TPSS predicts that Sb$_{\mathrm{Se}}$ in ordered MgTe$_{0.25}$Se$_{0.75}$ (P-43m, no. 215) (1 in 12) has a total magnetic moment per cell of 1 Bohr magnetons and a max. atomic spin moment m$_s$ of 0.246 Bohr magnetons.

DFT (LDA) gives I substituting for Te in Mg4S3Te (P3m1) (1 in 4) (remark: doubtful) a total magnetic moment per cell of 0.003 Bohr magnetons and a max. atomic spin moment m$_s$ of 0.000 Bohr magnetons.

DFT-PBEsol gives HfTiN (Cmmm) a density of states within about 0.2 eV of the Fermi energy of 0.449 states/eV per atom, a VRH shear modulus G of 121.0 GPa and a Hill Young's modulus E$_H$ of 304.9 GPa.

RPBE gives the (11-20) surface of TaCu (R-3m) (9.7 Å film) (remark: doubtful: it includes the strain energy of another functional's geometry) a surface energy γ of 1.70 J/m².

LAK predicts that H$_{\mathrm{i}}^{0}$ in TaSiC$_2$ (R3m, no. 160) (28-atom cell) has a density of states within about 0.4 eV of the Fermi energy of 0.275 states/eV per atom.

SevenNet-0 (machine-learned potential) gives β-FeB (Pnma) an E$_f$ of -0.45 eV atom⁻¹. In experiments on it, the formation enthalpy is -71.2 kJ/mol (powder, 298 K).

DFT-PBEsol gives Cu$_{\mathrm{Ni}}$ (site 2 of 2) in ThNi (Pnma, no. 62) (1 in 16) an energy of substitution of 0.60 eV.

DFT-PBE gives a free-standing 2D crystal of tantalum iridium tetratelluride a VBM depth below vacuum of 4.44 eV.

PW91 gives PtPdGe$_2$ (P2$_1$/m, no. 11) a calculated band gap of 0.00 eV.

DFT-PBEsol predicts that spinel CdAl2O4 (Fd-3m) (remark: doubtful: it includes the strain energy of another functional's geometry) has an E$_f$ of -2.48 eV atom⁻¹. When it is measured, the formation enthalpy is -1917 kJ/mol (298 K, Kubaschewski's thermochemical tables).

MACE-MPA-0 (machine-learned potential) predicts that the (11-20) surface of Sc2CO (P-6m2) (5.7 Å film) has a surface energy γ of 1.37 J/m².

rev-vdW-DF2 predicts that a free-standing 2D crystal of bismuth trisulfide (R-3m, no. 166) (2 layers) has an E$_{vac}$ − E$_{CBM}$ of 5.55 eV.

DFT (LDA) gives the (1 0 0) facet of ordered PbS$_{0.8}$Se$_{0.2}$ (I4/mmm, no. 139) (8.3 Å film) a calculated band gap of 1.02 eV.

DFT-PBE predicts that GeCSi$_2$O$_8$ (P3, no. 143) has a directionally averaged hole effective mass (harmonic mean) of 2.002 m0 and a highest phonon frequency at q = 0 for the cell used in the calculation of 1246 cm^-1.

SevenNet-0 (machine-learned potential) predicts that the (11-20) facet of Hf$_3$N$_2$ (R3m, no. 160) (8.0 Å film) has a surface energy γ of 1.48 J/m².

PET-MAD-S 1.6+D3(BJ) (machine-learned potential) gives Zn$_3$S$_2$Se (Imm2, no. 44) an E$_f$ of -0.99 eV atom⁻¹.

DFT-r2SCAN predicts that the (10-10) facet of cadmoselite (cadmium(II) selenide) (15.2 Å film) has a surface energy γ of 0.33 J/m².

DFT-HSE06 predicts that a free-standing 2D crystal of ordered Mo$_{0.25}$W$_{0.75}$PBr (remark: doubtful) has an E$_{vac}$ − E$_{CBM}$ of 2.75 eV.

DFT-PBEsol gives the (1 1 0) facet of CoNi$_4$Al$_5$ (P4/mmm, no. 123) (8.0 Å film) a density of states within about 0.2 eV of the Fermi energy of 0.546 states/eV per atom.

DFT-PBE gives the (1 0 0) facet of ordered GaAs$_{0.2}$Sb$_{0.8}$ (Imm2, no. 44) (4.3 Å film) a VBM depth below vacuum of 4.93 eV.

DFT (LDA) gives Va$_{\mathrm{Sn}}^{0}$ in KSnP (P6$_3$mc, no. 186) (24-atom cell) (remark: doubtful: the moment doesn't fit the electron count, so bands are partly filled on this k-mesh) a total magnetic moment per cell of 0.696 Bohr magnetons and a max. atomic spin moment m$_s$ of 0.093 Bohr magnetons.

DFT (LDA) predicts that P substituting for Ge (site 2 of 4) in SnSi3Ge4 (P3m1) (1 in 16) has an energy of substitution of -0.08 eV.

DFT-r2SCAN predicts that a neutral Fe vacancy in rhombohedral BiFeO3 (R3c) (30-atom cell) (remark: doubtful: the moment doesn't fit the electron count, so bands are partly filled on this k-mesh) has a total magnetic moment per cell of 1.31 Bohr magnetons and a max. atomic spin moment m$_s$ of 3.787 Bohr magnetons.

DFT-PBE gives the (1 0 0) facet of ordered GaP$_{0.8}$Sb$_{0.2}$ (Imm2, no. 44) (8.0 Å film) a calculated band gap of 1.17 eV.

rSCAN gives a free-standing 2D crystal of MoSTe (remark: doubtful) a VBM depth below vacuum of 4.57 eV.

DFT-PBEsol predicts that Va$_{\mathrm{In}}^{0}$ in indium gallium zinc oxide (R3m, no. 160) (28-atom cell, from the pure elements) has a formation energy of 8.67 eV.

PBE+D3(BJ) gives a free-standing 2D crystal of Hf$_2$ZrS$_2$Se$_4$ (Cm, no. 8) (1 layer) an E$_{vac}$ − E$_{CBM}$ of 5.03 eV.

PBE+D3(BJ) predicts that P$_{\mathrm{Se}}$ in gray elemental selenium (1 in 27) (remark: doubtful: it relaxed to a cell whose proportions differ from the given one's by over 8%) has a calculated energy separation between the highest filled and lowest empty states of 0.000 eV.

PBE0@PBE gives ordered Mg$_{0.5}$Zn$_{0.5}$S$_{0.75}$Se$_{0.25}$ (P3m1, no. 156) a calculated smallest valence-to-conduction band gap at the same k-point of 3.782 eV.

DFT-r2SCAN predicts that the (1 1 0) facet of RhAl$_3$ (P4/mmm, no. 123) (10.1 Å film) has a vacuum work function of 4.57 eV.

DFT-PBEsol predicts that the (110) surface of AlN (F-43m) (4.6 Å film) has an average distance from each atom to its closest neighbor of 1.823 Å, a height difference between the highest and lowest nuclei in the film of 3.100 Å and a minimum distance between any two atoms of 1.791 Å.

DFT-PBEsol predicts that Si$_{\mathrm{P}}$ (next to 2 Al and 2 In) in ordered In$_{0.4}$Al$_{0.6}$P$_{0.8}$As$_{0.2}$ (Imm2, no. 44) (12.5% Si) has a calculated largest eigenvalue gap in the neighborhood of the Fermi level of 0.760 eV and a calculated energy separation between the highest filled and lowest empty states of 0.000 eV.